{"compound": "sodium trisilicate", "space_group": "No. 39", "method": "r²SCAN", "volume [Å³ per atom]": 14}
{"compound": "Li2PbMgSn2O8", "space_group": "No. 96", "method": "r²SCAN", "volume [Å³ per atom]": 12}
{"compound": "Li2ZnSiS4", "space_group": "No. 31", "method": "r2SCAN+rVV10", "volume [Å³ per atom]": 19}
{"compound": "KLaTe2", "space_group": "I4/mcm", "measured": "KLaTe2 (R-3m): volume = 38.36 Å³/atom (diffraction)", "method": "r2SCAN+rVV10", "volume [Å³ per atom]": 36}
{"compound": "Pt6Al3Ge2Si", "space_group": "P21", "method": "r²SCAN", "volume [Å³ per atom]": 15}
{"compound": "Co3NiAlSi3", "space_group": "No. 146", "method": "r²SCAN", "volume [Å³ per atom]": 11}
{"compound": "Mg13Zn4O17", "space_group": "I4/m", "method": "HSE06", "volume [Å³ per atom]": 9}
{"compound": "PbNiO3", "space_group": "R3c", "method": "HSE06", "volume [Å³ per atom]": 12}
{"compound": "Ca2PI", "space_group": "No. 166", "measured": "volume = 29.75 Å³/atom (diffraction)", "method": "r²SCAN", "volume [Å³ per atom]": 30}
{"compound": "Pd15CuBeBi7", "space_group": "No. 1", "method": "r²SCAN", "volume [Å³ per atom]": 18}
{"compound": "Pr2Si2S7", "space_group": "P21/c", "method": "r²SCAN", "volume [Å³ per atom]": 25}
{"compound": "Ba2Gd5Sb3Te4", "space_group": "No. 156", "method": "r²SCAN", "volume [Å³ per atom]": 34}